DFT results

BaCdP2O7 (space group P-1), F substituting for O (site 2 of 7), 1 in 28 by HSE => calculated largest spacing between adjacent energy levels near the Fermi level 3.347 eV, calculated electronic gap between occupied and empty levels 1.169 eV, net μ$_{spin}$ per cell 1 μ_B, highest spin magnetic moment among all atomic sites 0.129 μ_B
palmierite-type Ba3Nb2O8 (space group R-3m) by DD-RSH-CAM => calculated largest spacing between adjacent energy levels near the Fermi level 7.696 eV, calculated electronic gap between occupied and empty levels 7.696 eV
rhombohedral Sr$_3$Bi$_2$Se$_6$ (space group R-3m, no. 166) by rMS-RPBEl => calculated largest spacing between adjacent energy levels near the Fermi level 0.878 eV, calculated electronic gap between occupied and empty levels 0.878 eV
B20 RuGe by PBEsol0 => calculated largest spacing between adjacent energy levels near the Fermi level 1.242 eV, calculated electronic gap between occupied and empty levels 1.242 eV [observed: band gap = 0.15 eV (B20 cubic, ceramic, electrical resistivity)]
wurtz-stannite Ag$_2$CdSiS$_4$, $\mathrm{Ni_{Cd}}$ defect, 1 out of 4 by HISS => calculated largest spacing between adjacent energy levels near the Fermi level 2.469 eV, calculated electronic gap between occupied and empty levels 2.469 eV, net μ$_{spin}$ per cell 2 μ_B, highest spin magnetic moment among all atomic sites 1.694 μ_B [observed: undoped Ag2CdSiS4 (Pmn21): band gap = 2.56 eV (powder, diffuse reflectance)]
ZnCrAlS4 (space group Imma), neutral Al-on-Zn antisite, 28-atom cell by HISS => calculated largest spacing between adjacent energy levels near the Fermi level 2.176 eV, calculated electronic gap between occupied and empty levels 0.000 eV, net μ$_{spin}$ per cell 13 μ_B, highest spin magnetic moment among all atomic sites 3.188 μ_B
orthorhombic ZnSiN2 (space group Pna21), Te substituting for Zn, 1 in 8 by HSE => calculated largest spacing between adjacent energy levels near the Fermi level 2.252 eV, calculated electronic gap between occupied and empty levels 2.252 eV
Ba2ZnO3 (space group C2/c) by HSE => calculated largest spacing between adjacent energy levels near the Fermi level 4.418 eV, calculated electronic gap between occupied and empty levels 4.418 eV
Cd8SSe3Te4 (space group P3m1), P substituting for Se (site 2 of 3), 1 in 9 by r²SCAN => calculated largest spacing between adjacent energy levels near the Fermi level 0.577 eV, calculated electronic gap between occupied and empty levels 0.000 eV
cubic CdPo (space group F-43m, no. 216) by HSE => calculated largest spacing between adjacent energy levels near the Fermi level 0.209 eV, calculated electronic gap between occupied and empty levels 0.209 eV
rhombohedral LaSAt (space group R-3m, no. 166), $\mathrm{La_{i}}^{×}$ defect, 24 atoms per supercell by r2SCAN+D3(BJ) => calculated largest spacing between adjacent energy levels near the Fermi level 2.368 eV, calculated electronic gap between occupied and empty levels 0.000 eV
GaSe, 2D slab by HSEsol => calculated largest spacing between adjacent energy levels near the Fermi level 2.654 eV, calculated electronic gap between occupied and empty levels 2.654 eV
tetragonal Rb$_2$AgAuH$_6$ (space group I4/mmm, no. 139) by HSE => calculated largest spacing between adjacent energy levels near the Fermi level 2.864 eV, calculated electronic gap between occupied and empty levels 2.864 eV
calcite-type FeBO$_3$ (space group R-3c, no. 167), $\mathrm{V_{O}}^{×}$ defect, 40 atoms per supercell by HSE => calculated largest spacing between adjacent energy levels near the Fermi level 0.837 eV, calculated electronic gap between occupied and empty levels 0.371 eV, net μ$_{spin}$ per cell 0.000 μ_B, highest spin magnetic moment among all atomic sites 4.234 μ_B
Ag2MnGeS4 (space group I-4), neutral Mn vacancy, 32-atom cell by WC => calculated largest spacing between adjacent energy levels near the Fermi level 0.918 eV, calculated electronic gap between occupied and empty levels 0.000 eV
monoclinic Cd$_4$Hg$_2$Se$_5$Te (space group Cm, no. 8), $\mathrm{V_{Se}}^{×}$ defect (site 3 of 5), 36 atoms per supercell by HISS+SOC => calculated largest spacing between adjacent energy levels near the Fermi level 1.302 eV, calculated electronic gap between occupied and empty levels 1.302 eV